First-principles data

LAK run on orthorhombic YFeO3 (Pnma) finished: lattice parameter a = 5.650 Å, b = 7.671 Å, lattice parameter c = 5.322 Å; vs measured: a = 5.576, b = 7.6, c = 5.28 Å (powder XRD, on the paper's own axes)
G0W0 from r²SCAN run on Ge2Na2Se6Zn (I4/mcm), on the r2SCAN+rVV10 structure finished: theoretical direct band gap = 2.94 eV
r²SCAN with independent particles and HSE06's gap, at long wavelengths run on tetragonal scheelite BiO4V, on the r2SCAN structure finished: n = 2.47, n_max − n_min = 0.155; vs measured: BiO4V (phase not stated): refractive index 2.45 (single crystal, at 670 nm, mean refractive index)
DFT (r2SCAN) run on tetragonal WSi2 (I4/mmm) finished: second-order elastic constant C33 = 586 GPa, second-order elastic constant C44 = 220 GPa, second-order elastic constant C66 = 217 GPa; vs measured: C33 552.3 GPa, C44 211.6 GPa, C66 217.5 GPa
revPBE run on double perovskite NbO6Sr2Yb finished: spin moment of ytterbium = 0.83 μ_B
BEEF-vdW run on TlGaTe2 (thallium gallium telluride) (I4/mcm) finished: ΔEf = -0.39 eV atom⁻¹
RPBE run on LiAlSi2O6 (C2/c) finished: theoretical direct band gap = 5.40 eV
DFT (PBE) run on foordite Nb2O6Sn finished: lattice parameter a = 17.356 Å, b = 4.922 Å, lattice parameter c = 5.671 Å, beta = 92.12 deg; vs measured: Nb2O6Sn (C2/c): a = 17.12 Å (film, 20 nm, X-ray diffraction, on the paper's own axes)
BEEF-vdW run on RbInS2 (rubidium indium sulfide) (C2/c) finished: theoretical Eg = 2.13 eV
LC-ωPBE run on TlInP2Se6 (P-1), on the r2SCAN+rVV10 structure finished: theoretical Eg = 6.57 eV
rev-vdW-DF2 run on KS8Sb5 (Pc) finished: mean atomic volume = 25.8 Å³ per atom
r²SCAN+D4 run on delafossite CuInO2 (R-3m) finished: theoretical direct band gap = 1.21 eV
DFT (PBEsol) run on D024 TiPd3 (P63/mmc) finished: lattice parameter c = 8.933 Å; vs measured: a = 5.489, c = 8.964 Å
DFT (PBEsol) run on SrSn2Se4 (Fdd2) (remark: it relaxed far from the starting structure) finished: ΔEf = -0.82 eV atom⁻¹
hybrid DFT (HSE06) run on TlTaS3 (thallium tantalum sulfide) (Pnma) finished: lattice parameter a = 9.437 Å, b = 3.516 Å, lattice parameter c = 14.580 Å; vs measured: a = 9.228, b = 3.503, c = 14.209 Å (diffraction, on the paper's own axes)
rev-vdW-DF2 run on cubanite (CuFe2S3) (Pnma) finished: bulk modulus B = 67 GPa; vs measured: bulk modulus 55.3 GPa (cubanite, single crystal, isothermal, pressure derivative assumed 4, static compression)
G0W0 from r²SCAN, plus r²SCAN's shift by spin-orbit coupling run on CsLu7Se11 (cesium lutetium selenide) (Cmce), on the r2SCAN+rVV10 structure finished: theoretical Eg = 2.70 eV
AM05 run on B2 HfRh finished: ΔEf = -0.82 eV atom⁻¹; vs measured: formation enthalpy -192 kJ/mol, or -0.996 eV per atom (give or take 0.023)
vdW-DF3-opt2 run on L12 Pd3Sn (Pm-3m) finished: mean atomic volume = 16.1 Å³ per atom; vs measured: volume 15.61 Å³/atom (diffraction)
r²SCAN+rVV10 run on BeAl6O10 (beryllium aluminum oxide) (P2_1/c) finished: ΔEf = -3.33 eV atom⁻¹; vs measured: BeAl6O10 (phase not stated): formation enthalpy -1344.9 kcal/mol (298 K)
SCAN run on BBi3O9Te (P6_3) finished: mean atomic volume = 13.9 Å³ per atom; vs measured: volume 13.97 Å³/atom (293 K, diffraction)
revTPSS run on alpha-H2Mg (P4_2/mnm) finished: ΔEf = -0.30 eV atom⁻¹; vs measured: formation enthalpy -17.2 kcal/mol (rutile, 298 K)
DFT (PBE) run on LiNb3O8 (lithium niobium oxide) (P2_1/c) finished: mean atomic volume = 11.8 Å³ per atom; vs measured: volume 11.40 Å³/atom (diffraction)
optB86b-vdW run on GeNa2S4Sr (R3c) finished: ΔEf = -1.27 eV atom⁻¹
PBE0 run on BaEu2ZnO5 (Pnma) (remark: of the electrons alone, at long wavelengths) finished: n = 2.04, n_max − n_min = 0.0269
HSE06+D3 run on DyVO4 (dysprosium vanadium oxide) (I4_1/amd) finished: bulk modulus B = 152 GPa; vs measured: bulk modulus 140 GPa (from the elastic constants)
PBE+D3 run on Co2O4Si (Pnma) (remark: D3 may have made this false) finished: ΔEf = -1.54 eV atom⁻¹; vs measured: formation enthalpy -1406.7 kJ/mol (olivine, 298.15 K)
r²SCAN+U run on TbMnO3 (Pnma) (remark: the highest polar mode's) finished: transverse optical phonon frequency at the Γ point = 580 1/cm
OFR2 run on ordered GaSn0.5Ge0.5S3 (Fdd2) finished: lattice parameter a = 7.160 Å, b = 45.067 Å, lattice parameter c = 11.730 Å; vs measured: a = 7.229, b = 45.366, c = 11.607 Å (298 K, diffraction, on the paper's own axes)
r²SCAN+D3 run on intermetallic LaCu2 (P6/mmm) finished: mean atomic volume = 20.1 Å³ per atom; vs measured: volume 20.81 Å³/atom (diffraction)
vdW-DF3-opt2 run on H2Mg7O16Si4 (C2) (remark: in the model cell's axes, which needn't be the real crystal's) finished: second-order elastic constant C11 = 254 GPa, second-order elastic constant C12 = 65.2 GPa, second-order elastic constant C13 = 86.1 GPa, second-order elastic constant C33 = 276 GPa, second-order elastic constant C44 = 87.7 GPa, second-order elastic constant C66 = 83.0 GPa
r²SCAN+D4 run on fcc Ca (Fm-3m) finished: effective isotropic shear modulus μ = 8.98 GPa, Young's modulus of a randomly oriented polycrystal = 23.4 GPa, isotropic Poisson's ratio = 0.303, second-order elastic constant C11 = 24.5 GPa, second-order elastic constant C12 = 17.4 GPa, second-order elastic constant C13 = 17.4 GPa; vs measured: shear modulus 7.85 GPa (0 K), Young's modulus 19.6 GPa (α (Cu type, fcc), 348 K), Poisson's ratio 0.31 (polycrystal, 295 K), C11 28 GPa, C12 18.22 GPa (inelastic neutron scattering)